Computed values

We ran LDA on tetragonal Sc₃In₂N₅ (space group I4/mmm) and found that its reciprocal of the direction-averaged inverse hole effective mass is 0.527 mₑ. We ran GGA-PBE on PbSi4Ge5 (space group I-4m2) (-1% biaxial strain in the (001) plane) and found that its volume per atom is 23.6 Å^3/atom. When monoclinic Hg₅SeTe₄ (space group Cm) (biaxial ε∥ = +1%, (001) plane) is calculated with GGA-PBEsol, the energy relative to the unstrained structure is 1.006 meV/atom and the average of the two in-plane principal stresses (tension taken as positive) is 0.487 GPa. We ran LDA on monoclinic Mg₂CdSn₅Se₈ (space group Pm) and found that its calculated direct gap Eg,dir is 0.680 eV. We ran HSE06@PBE on trigonal Ga₅AlAs₆ (space group P3m1) ((0001) plane strained biaxially by +2.4%, remaining dimensions unchanged) and found that its calculated direct gap Eg,dir is 0.838 eV. When monoclinic Cd₅HgS₃Se₃ (space group Cm) ((001) plane strained biaxially by +3%, remaining dimensions unchanged) is calculated with GGA-PBEsol, the electron band mass is 0.04 mₑ. When trigonal ZrMo₃N₄ (space group P3̄m1) (external pressure of 9 GPa) is calculated with r²SCAN, the DOS near EF (about ±0.2 eV) is 0.356 states/eV per atom. We ran MACE-MPA-0+D3(BJ) (machine-learned potential) on tetragonal Ga₂S₂Te (space group I4₁md) (biaxial ε∥ = -1.2%, (001) plane) and found that its volume per atom is 25.2 Å^3/atom. We ran r²SCAN on orthorhombic WTiGe₂ (space group Pmm2) ([001] axis strained by -2.25%, remaining dimensions unchanged) and found that its DOS near EF (about ±0.2 eV) is 0.386 states/eV per atom, its mean Fermi velocity ⟨vF⟩ is 6.397 10⁵ m/s, its energy relative to the unstrained structure is 6.569 meV/atom and its longitudinal stress in uniaxial tension (+) or compression (−) is -5.776 GPa. We ran PBEsol+D3(BJ) on hexagonal Cs₂Zn₂Cl₃Br₃ (space group P6̄m2) ((101̄0) plane strained biaxially by +2.4%, remaining dimensions unchanged) and found that its calculated Eg is 3.60 eV. When Pt (Fm-3m) is measured, the shear modulus is 60.8 GPa (fcc (A1)), the Young's modulus is 168 GPa (293 K), the C11 is 347 GPa (fcc) and the C12 is 250.7 GPa (cubic, single crystal). When fcc platinum is calculated with GGA-PBE, the DOS near EF (about ±0.2 eV) is 1.874 states/eV per atom, the mean Fermi velocity ⟨vF⟩ is 4.120 10⁵ m/s, the VRH shear modulus G is 54.63 GPa, the E_Hill is 152.8 GPa, the elastic tensor component C11 is 309.5 GPa and the elastic tensor component C12 is 221.0 GPa. When In4PAs3 (space group R3m) is calculated with LDA (remark: doubtful: it includes the strain energy of another functional's geometry), the E_form is -0.19 eV/atom. When L12 NbZn₃ (space group Pm3̄m) is calculated with PET-OMat-S (machine-learned potential), the lowest Γ-point phonon frequency excluding acoustic modes (imaginary reported as negative) is 145.1 cm^-1. We ran GGA-PBEsol on monoclinic NaLi₂Sc₃N₃Cl₃ (space group Cm) and found that its a-axis length is 5.757 Å, its lattice constant b is 9.972 Å, its lattice parameter c is 6.424 Å, its ρ_calc is 3.020 g/cc, its mean nearest-neighbour distance is 2.281 Å and its interaxial angle β in the conventional cell is 107.4 degrees. When TaVSi2 (space group R-3m) is calculated with MACE-MPA-0 (machine-learned potential), the volume per atom is 15.1 Å^3/atom. We ran MACE-MPA-0 (machine-learned potential) on NaAgTa2O6 (space group R3) and found that its VRH shear modulus G is 70.12 GPa, its E_Hill is 179.4 GPa, its elastic tensor component C11 is 254.6 GPa, its elastic tensor component C12 is 75.15 GPa, its elastic tensor component C13 is 87.23 GPa and its elastic tensor component C33 is 213.8 GPa. Experimentally, Fe2PO5 (Pnma) has a density of 4.18 g/cm³ (single crystal, direct density measurement). When orthorhombic Fe₂PO₅ (space group Imma) is calculated with GGA-PBEsol, the a-axis length is 5.341 Å, the lattice constant b is 5.341 Å, the lattice parameter c is 12.46 Å, the ρ_calc is 4.162 g/cc and the mean nearest-neighbour distance is 1.732 Å. We ran rVV10 on trigonal Ga₅SbSe₂Te₇ (space group P3m1) and found that its DOS near EF (about ±0.4 eV) is 0.448 states/eV per atom. We ran GGA-PBEsol on orthorhombic GeSiO₄ (space group Cmmm) (biaxial ε∥ = +1%, (001) plane) and found that its a-axis length is 6.145 Å, its lattice constant b is 6.202 Å, its lattice parameter c is 2.779 Å, its ρ_calc is 5.165 g/cc, its mean nearest-neighbour distance is 1.822 Å and its minimum distance from O to its nearest neighbors is 1.803 Å. In experiments on unstrained TiO2 (P42/mnm), the volume is 10.40 Å³/atom (diffraction). When columbite titanium dioxide (biaxial ε∥ = -2%, (100) plane) is calculated with PET-MAD-S 1.6 (machine-learned potential), the volume per atom is 10.0 Å^3/atom. When trigonal Sc₂Al₃BN₆ (space group P3m1) is calculated with MACE-MPA-0 (machine-learned potential), the volume per atom is 11.2 Å^3/atom. When orthorhombic BAs (boron arsenide) (space group Fmm2) is calculated with GFN1-xTB (tight binding), the lowest Γ-point phonon frequency excluding acoustic modes (imaginary reported as negative) is -200.5 cm^-1. When a two-dimensional crystal of WMoTe₄ is calculated with HSE06@PBE, the calculated Eg is 1.55 eV. When orthorhombic CoCu (space group Cmmm) is calculated with GGA-PBE, the E_form is 0.19 eV/atom.